Q: What does PBEsol give for monoclinic LiAgFeTe₂ in C2/m (pressurized to 6 GPa) (remark: not the ground state)?
A: The atomic volume is 21.9 Å³ per atom.

Q: What does PET-MAD-S 1.6 (machine-learned potential) give for rhombohedral B₂NP in R3m (uniaxial strain ∥ [0001]: +0.8%)?
A: The atomic volume is 8.9 Å³ per atom.

Q: What does MACE-MPA-0 (machine-learned potential) give for MgSiO3 in R3c (+1.2% biaxial strain in the (0001) plane)?
A: The atomic volume is 8.8 Å³ per atom.
In the lab, unstrained MgSiO3 (Pbca) shows a volume of 10.39 Å³/atom (diffraction).

Q: What does PET-OMat-S (machine-learned potential) give for orthorhombic TiMoAl₄ in Amm2 (+1% (010) biaxial strain)?
A: The atomic volume is 15.6 Å³ per atom.

Q: What does PW91 give for orthorhombic AgGaSSe in I2₁2₁2₁?
A: The atomic volume is 23.8 Å³ per atom.

Q: What does PBE give for monoclinic CO₂ in C2/c?
A: The atomic volume is 8.0 Å³ per atom.
Experimentally, CO2 (Pa-3) has a volume of 14.82 Å³/atom (150 K, diffraction).

Task: estimate the LDA result for rhombohedral ordered CoGe₀.₂₅Si₀.₇₅ in R3 (uniaxial strain ∥ [0001]: +0.5%).
Answer: atomic volume 10.7 Å³ per atom

Task: estimate the PET-OMat-S (machine-learned potential) result for hexagonal SnO₂ in P6₂22.
Answer: atomic volume 23.1 Å³ per atom
In the lab, SnO2 (P42/mnm) shows a volume of 11.92 Å³/atom (diffraction).

Task: estimate the PBE result for LuNbO4 in P21.
Answer: atomic volume 12.0 Å³ per atom

Q: What does PBE+D3 give for α′-Ga₂S₃ in Cc?
A: The atomic volume is 21.8 Å³ per atom.
As measured, it has a volume of 21.34 Å³/atom (294 K, diffraction).

Q: What does SevenNet-0 (machine-learned potential) give for trigonal ZrWN in P3m1?
A: The atomic volume is 14.1 Å³ per atom.

Task: estimate the PBEsol result for tetragonal Co₂NCl in P-4m2.
Answer: atomic volume 12.2 Å³ per atom

Task: estimate the r2SCAN result for SiGe7 in P3m1.
Answer: atomic volume 22.4 Å³ per atom

Q: What does RPBE give for CsGaS2-mC16 in C2/c (+1.2% biaxial strain in the (001) plane)?
A: The atomic volume is 37.0 Å³ per atom.
When unstrained CsGaS2 (C2/c) is measured, the volume is 30.83 Å³/atom (diffraction).

Task: estimate the r2SCAN result for 27R-SiC.
Answer: atomic volume 10.3 Å³ per atom
Experiment gives it a volume of 10.34 Å³/atom (27-layer polytype, diffraction).

Q: What does PET-OMat-S (machine-learned potential) give for orthorhombic Ga₂AlAs₃ in Imm2 (uniaxial strain ∥ [010]: +0.8%)?
A: The atomic volume is 23.8 Å³ per atom.

Q: What does PET-MAD-S 1.6+D3(BJ) (machine-learned potential) give for monoclinic HgGa₂S₄ in C2?
A: The atomic volume is 22.4 Å³ per atom.
In the lab, HgGa2S4 (I-4) shows a volume of 22.21 Å³/atom (diffraction).

Task: estimate the SevenNet-0+D3(BJ) (machine-learned potential) result for ScGa2AlO6 in Cm (at 10 GPa).
Answer: atomic volume 9.8 Å³ per atom

Task: estimate the SevenNet-l3i5 (machine-learned potential) result for trigonal InGaAl₂P₄ in P3m1.
Answer: atomic volume 22.1 Å³ per atom

Task: estimate the revPBE result for hexagonal NbC₂ in P6/mmm.
Answer: atomic volume 9.2 Å³ per atom

Task: estimate the PBEsol result for rhombohedral InSbNi₂O₆ in R3 (-2% (0001) biaxial strain).
Answer: atomic volume 10.7 Å³ per atom

Q: What does PET-OMat-S (machine-learned potential) give for rhombohedral In₆AlSb₇ in R3 (-1.2% (0001) biaxial strain)?
A: The atomic volume is 34.9 Å³ per atom.

Task: estimate the rev-vdW-DF2 result for tetragonal MgPbO₂ in P4mm.
Answer: atomic volume 17.7 Å³ per atom

Q: What does LDA give for HfTiB2 in P21/m (+1% biaxial strain in the (001) plane)?
A: The atomic volume is 11.5 Å³ per atom.

Task: estimate the r2SCAN result for Hf3Nb2C5 in R-3m.
Answer: atomic volume 11.9 Å³ per atom

Task: estimate the Vashishta (force field) result for quartz (SiO₂) in P3₁21 (-3% (0001) biaxial strain).
Answer: atomic volume 12.0 Å³ per atom
In experiments on unstrained SiO2 (P3221), the volume is 12.56 Å³/atom (diffraction).

Task: estimate the PBEsol result for orthorhombic ordered Ge₀.₁₂₅Si₀.₈₇₅ in Amm2 (pressurized to 1.5 GPa).
Answer: atomic volume 20.0 Å³ per atom

Task: estimate the GFN1-xTB (tight binding) result for trigonal ordered Si₀.₅Ge₀.₂₅Sn₀.₂₅ in P3m1 (+0.8% (11-20) biaxial strain).
Answer: atomic volume 25.0 Å³ per atom

Q: What does PBE give for monoclinic KNaH₂S₂ in Pm (-1% (001) biaxial strain)?
A: The atomic volume is 21.4 Å³ per atom.

Task: estimate the PET-OMAD-S (machine-learned potential) result for trigonal Sc₃Ta₂ in P3m1.
Answer: atomic volume 20.3 Å³ per atom

Q: What does PBE give for trigonal MnZn₄S₅ in P3m1 (-0.8% (11-20) biaxial strain)?
A: The atomic volume is 20.4 Å³ per atom.

Task: estimate the rev-vdW-DF2 result for CoPdGeSi in P4mm.
Answer: atomic volume 13.5 Å³ per atom